Computed values

Task: estimate the PBEsol result for CuAuBa2 (R3m, rhombohedral) (uniaxial strain ∥ [1-100]: +2.4%).
Answer: electronic density of states near the Fermi level (within about 0.2 eV) 0.672 states/eV per atom, average Fermi velocity 3.492 10⁵ m/s, strain energy 2.318 meV per atom and uniaxial stress (tension positive) 0.855 GPa

Q: What does PBEsol give for gittinsite (ZrCaSi2O7)?
A: The static dielectric constant is 11.7.

Q: What does PBEsol give for AlInCdTe4 (I-4, tetragonal) (remark: doubtful)?
A: The static dielectric constant is 12.1.

Task: estimate the r2SCAN result for Nb3Ta3As3Sb2P (C2, monoclinic) (under 2 GPa).
Answer: cell volume per atom 18.2 Å^3/atom

Task: estimate the r2SCAN+D3(BJ) result for GaInSSe2 (Cc, monoclinic).
Answer: cell volume per atom 25.8 Å^3/atom

Q: What does PET-MAD-S 1.6 (machine-learned potential) give for GaMg2Ge (Amm2, orthorhombic) (remark: without LO-TO splitting)?
A: The maximum zone-center phonon frequency (no LO-TO splitting) is 288 cm-1.

Task: estimate the r2SCAN+D4 result for Ba2OPo (P4/nmm, tetragonal).
Answer: static dielectric constant 16.1

Q: What does MACE-MPA-0 (machine-learned potential) give for AlTaB4 (P6/mmm, hexagonal)?
A: The formation enthalpy is -0.36 eV atom⁻¹.

Q: What does MS-PBEl give for NiLaSiN (P4/nmm, tetragonal)?
A: The electronic density of states near the Fermi level (within about 0.2 eV) is 0.478 states/eV per atom.

Q: What does HSE06 give for ZrGeO4 (zirconium germanate) (Cmmm, orthorhombic) (under 4 GPa)?
A: The theoretical VBM–CBM gap is 3.20 eV.

Task: estimate the LDA result for Fe2RuIrSr2Si4 (C222, orthorhombic).
Answer: electronic density of states near the Fermi level (within about 0.2 eV) 0.655 states/eV per atom

Task: estimate the PET-MAD-S 1.6+D3(BJ) (machine-learned potential) result for La4Ge2Br3Cl (Cm, monoclinic).
Answer: cell volume per atom 32.0 Å^3/atom

Task: estimate the PBEsol result for GeSi6C7 (R3m).
Answer: lowest optical phonon frequency at Γ (imaginary shown as negative) 104.4 cm-1, average ε∞ 7.285, Tr(κL)/3 at 300 K 215.8 W/m-K, κL perpendicular to c at 300 K 270.8 W/m-K, lattice thermal conductivity in the c direction at 300 K 105.8 W/m-K and orientation-averaged phonon thermal conductivity at 300 K for isotopically pure material 271.7 W/m-K

Q: What does PBEsol give for YNi (P21/m)?
A: The cell volume per atom is 19.3 Å^3/atom.
Measurements on YNi (Pnma) find a volume of 20.34 Å³/atom (diffraction).

Task: estimate the r2SCAN result for MgCdZnO3 (P63mc).
Answer: theoretical lowest direct band-gap energy E_dir 1.043 eV

Task: estimate the PET-OMAD-S+D3(BJ) (machine-learned potential) result for Ga5InBAs7 (R3m, rhombohedral) (uniaxial strain ∥ [0001]: -3%).
Answer: cell volume per atom 21.1 Å^3/atom

Task: estimate the rMS-RPBEl result for Pb4CdTe5 (I4/mmm, tetragonal) (remark: doubtful: the gap is so narrow that the bands may be inverted).
Answer: hole conductivity effective mass (directional harmonic mean) 0.152 m0

Task: estimate the r2SCAN result for Cs2Sr2PBi (P4mm, tetragonal) (under biaxial strain of +3% in the (100) plane) (remark: without LO-TO splitting).
Answer: maximum zone-center phonon frequency (no LO-TO splitting) 184 cm-1

Q: What does PBEsol give for Sn2TiHf (P4/mmm, tetragonal) (remark: without LO-TO splitting)?
A: The maximum zone-center phonon frequency (no LO-TO splitting) is 236 cm-1.

Q: What does r2SCAN give for InS (indium monosulfide) (Pnnm, orthorhombic) (under biaxial strain of -0.5% in the (001) plane) (remark: without LO-TO splitting)?
A: The maximum zone-center phonon frequency (no LO-TO splitting) is 341 cm-1.
When unstrained InS (Pnnm) is measured, the highest zone-centre phonon is 317.6 cm⁻¹ (single crystal, 300 K, Raman scattering).

Task: estimate the vdW-DF-C09 result for TaAlSrBaO6 (F-43m, cubic).
Answer: Debye temperature derived from elastic moduli 576.9 K

Task: estimate the r2SCAN result for ZnAuPd (Cm, monoclinic) (under biaxial strain of -0.75% in the (001) plane).
Answer: longest Zn–neighbour distance in the first coordination sphere 2.992 Å and strain component in the direction normal to (001) 0.880 %

Task: estimate the optB86b-vdW result for SnGeAs2 (I-42d, tetragonal).
Answer: electronic density of states near the Fermi level (within about 0.2 eV) 0.289 states/eV per atom

Task: estimate the PET-OMAD-S (machine-learned potential) result for Ga2Ag3Sr (P6/mmm, hexagonal).
Answer: lowest optical phonon frequency at Γ (imaginary shown as negative) 61.42 cm-1